First-principles data

monoclinic Ga₂SbTe₂Se₂ (Cm)
functional: PBEsol
V/N: 27.6 Å^3/atom

CsYRuH6 (F-43m)
functional: N12
V/N: 12.4 Å^3/atom

trigonal Al₂GaN₃ (P3m1), at 4.5 GPa
functional: PBEsol
V/N: 10.5 Å^3/atom

Zr2Co (I4/mcm)
functional: PBEsol
V/N: 17.7 Å^3/atom
experiment: volume = 18.62 Å³/atom (diffraction)

trigonal Zr₅NbC₆ (P-3m1)
functional: SG4
V/N: 12.4 Å^3/atom

Li6SbAs (P4/nmm), 2 + 2 superlattice
functional: PET-OMAD-S (machine-learned potential)
V/N: 15.6 Å^3/atom

hexagonal Ag₄PdSr (P-6m2), -1% biaxial strain in the (10-10) plane
functional: PET-OMAD-S (machine-learned potential)
V/N: 19.9 Å^3/atom

rhombohedral palladium (R-3m)
functional: PBEsol
V/N: 14.6 Å^3/atom
experiment: Pd (Fm-3m): volume = 14.71 Å³/atom (diffraction)

Cd2HgSeTe2 (P1)
functional: PET-OMat-S (machine-learned potential)
V/N: 34.3 Å^3/atom

tetragonal ZnAgAu₂Sc₂Mg₂ (P-4m2)
functional: HSEsol
V/N: 17.9 Å^3/atom

cubic AlSr (Pm-3m)
functional: r2SCAN+D3(BJ)+SOC
V/N: 30.1 Å^3/atom

trigonal InGeCrF₆ (P3)
functional: r2SCAN+rVV10
remark: doubtful
V/N: 15.9 Å^3/atom

Sc2BiO2 (I4/mmm)
functional: HSE06
V/N: 17.1 Å^3/atom

orthorhombic AuKRbAs (Ama2)
functional: optB88-vdW
V/N: 31.1 Å^3/atom

rhombohedral AlBiSe₃ (R3m)
functional: rVV10
V/N: 25.9 Å^3/atom

InAl2NAs2 (P3m1), -1.5% biaxial strain in the (0001) plane
functional: PBEsol
V/N: 19.6 Å^3/atom

2H-YCuO2 (P63/mmc)
functional: PET-OMat-S (machine-learned potential)
V/N: 15.6 Å^3/atom

LuTaSe4 (P2/c)
functional: BEEF-vdW
V/N: 25.3 Å^3/atom

tetragonal Pd₅NiV₂ (I4/mmm)
functional: vdW-DF2
V/N: 15.6 Å^3/atom

Cu3Au-type Mn₃Ge
functional: CHGNet 0.3.0 (machine-learned potential)
V/N: 12.2 Å^3/atom

BaSn2Te3 (P-3m1)
functional: BLYP
V/N: 39.4 Å^3/atom

monoclinic NbTaBaO₆ (Cm)
functional: PBEsol
V/N: 15.5 Å^3/atom

tetragonal GaZn₂AgSe₄ (I-42m), -2.4% uniaxial strain along [110]
functional: HSE06
V/N: 23.9 Å^3/atom

Sr3Ga4 (Immm)
functional: r2SCAN
V/N: 28.8 Å^3/atom

brownmillerite Sr2In2O5 (Ima2)
functional: SG4
V/N: 15.5 Å^3/atom
experiment: volume = 15.46 Å³/atom (diffraction)

Mg2SiO4 (P-3m1), +2% biaxial strain in the (0001) plane
functional: rigid-ion Morse (force field)
V/N: 11.1 Å^3/atom
experiment: unstrained Mg2SiO4 (Pnma): volume = 10.37 Å³/atom (diffraction)

tetragonal Ga₂ZnIr₃ (P4/mmm)
functional: PET-OMat-S (machine-learned potential)
V/N: 14.1 Å^3/atom

CdAu2Sn (Pm)
functional: PBEsol
V/N: 20.3 Å^3/atom

NiCN2 (R-3m), -3% biaxial strain in the (0001) plane
functional: HSE06
V/N: 9.6 Å^3/atom
experiment: unstrained NiCN2 (P63/mmc): volume = 9.98 Å³/atom (293 K, diffraction)

rhombohedral TlCs₃F₄ (R3m), -2% biaxial strain in the (0001) plane
functional: TM
V/N: 25.0 Å^3/atom

CoNiSn4 (P4/mmm)
functional: PBEsol
V/N: 19.3 Å^3/atom

tetragonal BiK₂OF₅ (I4mm)
functional: HSE06
V/N: 19.8 Å^3/atom